Crystal	Space group	Case	Method	Remark	Result	experiment
CoMnS3	P2_1/m, monoclinic	-	PET-OMat-S (machine-learned potential)	-	bulk modulus 63 GPa	-
HfRh5	Cmmm, orthorhombic	-	PET-OMAD-S (machine-learned potential)	-	bulk modulus 239 GPa	-
Pd2Pb3	P6_3/mmc, hexagonal	-	r2SCAN meta-GGA	-	bulk modulus 78 GPa	-
ScGaAl2O6	P-3m1, trigonal	-	DFT (PBEsol)	-	average electron effective mass 0.43 m₀	-
CoPd3GeSi3	Pm, monoclinic	-	DFT (PBEsol)	-	atomic volume 14 Å³ per atom	-
YGaCl6	Fm-3m, cubic	-	r2SCAN meta-GGA	-	Hill shear modulus 21.47 GPa; Hill-averaged Young's modulus 55.63 GPa; C11 104.8 GPa; C12 15.69 GPa; C44 12.54 GPa	-
UIrSi	Pnma	+1.5% biaxial strain in the (001) plane	r2SCAN meta-GGA	-	electronic DOS in a window of about ±0.4 eV centered on the Fermi energy 0.992 states/eV per atom; spin polarization ratio near the Fermi energy 31.74 %; maximum site-projected spin moment 1.906 μB	-
plutonium	Fm-3m, cubic	-	vdW-DF-cx	not the ground state; doubtful: it includes the strain energy of another functional's geometry	relative energy vs. the P21/m polymorph 740.4 meV atom⁻¹	-
KTlMnSnI6	R3, rhombohedral	-	r2SCAN meta-GGA	-	average electron effective mass 0.41 m₀	-
YAgTe2	P-3m1, trigonal	-	DFT (PBEsol)	-	Hill shear modulus 22.91 GPa; Hill-averaged Young's modulus 60.77 GPa; C11 86.88 GPa; C12 41.25 GPa; C13 42.79 GPa	-
NbAu2	P6/mmm, hexagonal	(11-20) biaxial strain, ε = -3%	r2SCAN meta-GGA	-	atomic volume 17 Å³ per atom	unstrained NbAu2 (P6/mmm): volume = 16.69 Å³/atom (diffraction)
MnRuNi2Al4	P4/mmm, tetragonal	-	MACE-MPA-0 (machine-learned potential)	-	atomic volume 13 Å³ per atom	-
Cd3Hg2Zn3S8	P3m1	-	Stillinger-Weber (force field)	-	lowest zone-center optical phonon frequency (negative if imaginary) 26.36 cm⁻¹	-
gamma-TiCu	P4/nmm	+2.25% shear strain between [001] and [100]	r²SCAN+D3(BJ)-ATM	-	electronic DOS in a window of about ±0.2 eV centered on the Fermi energy 0.573 states/eV per atom; Fermi-surface average of v_F 3.900 10⁵ m/s; energy difference ΔE with respect to the unstrained lattice 1.987 meV atom⁻¹; shearing stress (τ) 2.050 GPa	-
RuMo4Ni	P3m1, trigonal	pressure: 5 GPa	vdW-DF-cx	-	electronic DOS in a window of about ±0.2 eV centered on the Fermi energy 0.959 states/eV per atom	-
carbon diselenide	P4_2/mnm, tetragonal	pressure: 2 GPa	HSE06+D3	-	calculated minimum direct band gap 2.582 eV	-
SrHfSb2O8	P-3, trigonal	constrained to the SrHfP2O8 lattice	DFT-LDA	-	calculated minimum direct band gap 2.361 eV	-
TaTiCo3Cu	R3m, rhombohedral	+0.8% axial strain in the [0001] direction	DFT (PBEsol)	-	atomic volume 12 Å³ per atom	-
Au2Cu	Cmmm, orthorhombic	-	RPA@r²SCAN	-	total energy with respect to the I4/mmm-ordered phase 19.95 meV atom⁻¹	-
CaCu2Al	R-3m, rhombohedral	-	MACE-MPA-0 (machine-learned potential)	-	lowest zone-center optical phonon frequency (negative if imaginary) 106.6 cm⁻¹	-
La3GeS2	C2/m, monoclinic	Immm-ordered	HSE06 hybrid DFT	-	electronic DOS in a window of about ±0.4 eV centered on the Fermi energy 0.271 states/eV per atom	-
KNa2YCl6	R3, rhombohedral	(0001) biaxial strain, ε = +3%	r2SCAN meta-GGA	-	atomic volume 29 Å³ per atom	-
Pt2Ni3Al5	P2/m, monoclinic	-	r2SCAN meta-GGA	-	electronic DOS in a window of about ±0.2 eV centered on the Fermi energy 0.338 states/eV per atom	-
NaAc2FeSe6	Fm-3m, cubic	-	DFT (PBEsol)	doubtful	spin polarization ratio near the Fermi energy -46.05 %	-